DFT results

* Al2Ga2In3N7 (space group I-4m2): DFT (PBEsol) V/N 12.7 A^3/atom
* AlB3As4 (space group R3m), at 20 GPa: AM05 V/N 13.6 A^3/atom
* Ti2PtS4Se2 (space group P3m1): r2SCAN+rVV10 V/N 20.3 A^3/atom
* beta-Ge3N4 (space group P63/m), external pressure of 5 GPa: HSE06 hybrid DFT V/N 12.0 A^3/atom
* AuCu2Pd (space group R3m): r2SCAN+rVV10 V/N 13.9 A^3/atom
* ordered Si0.1Ge0.9 (space group I-4m2), +0.8% uniaxial strain parallel to [110]: PET-OMAD-S (machine-learned potential) V/N 22.5 A^3/atom
* AlTa (space group P63/mmc): r2SCAN meta-GGA V/N 17.1 A^3/atom
* InGa2N2As (space group Imm2): MS-PBEl V/N 16.3 A^3/atom
* F4LuS4Sc3 (space group I4mm): r2SCAN+SOC V/N 14.2 A^3/atom
* CoFe2Ge (space group P4/mmm), biaxially strained by -0.5% in the (100) plane: HSE06 hybrid DFT V/N 12.8 A^3/atom
* NiAs-type SeTi: vdW-DF3-opt1 V/N 16.7 A^3/atom [experimental value: volume 17.06 Å³/atom (diffraction)]
* Li3Zn (space group P63/mmc): DFT-LDA V/N 15.1 A^3/atom
* BHf4N3 (space group Pm-3m): AM05 V/N 11.8 A^3/atom
* CoIn2NiSb2 (space group R3m), biaxially strained by -0.5% in the (10-10) plane: PET-OMat-S (machine-learned potential) V/N 20.1 A^3/atom
* AsP2Sc4Te (space group Cmmm): rev-vdW-DF2 V/N 20.7 A^3/atom
* ordered Mo0.75W0.25O3 (space group P1), biaxially strained by +1.5% in the (001) plane: r2SCAN meta-GGA V/N 13.4 A^3/atom
* RbMgN3O6 (space group R3): MACE-MPA-0 (machine-learned potential) V/N 14.3 A^3/atom
* bct Si (space group I4/mmm), external pressure of 6 GPa: r2SCAN+rVV10 V/N 19.9 A^3/atom [experimental value: Si (Fd-3m) at ambient pressure: volume 20.02 Å³/atom (diffraction)]
* CaRuPtSi2 (space group I-4m2): MACE-MPA-0 (machine-learned potential) V/N 17.1 A^3/atom
* CaPt2SnV (space group I-4m2): PET-OMat-S (machine-learned potential) V/N 20.8 A^3/atom
* CuLiSc2Te4 (space group I-42m): optB88-vdW V/N 32.1 A^3/atom
* Fe6Ga2InTi3 (space group Immm): DFT (PBEsol) V/N 12.4 A^3/atom
* H2SeCl (space group P1), at 2 GPa: HSE06+D3(BJ) V/N 16.4 A^3/atom
* AuPS2 (space group Cm), +0.8% uniaxial strain parallel to [001]: rVV10 V/N 22.6 A^3/atom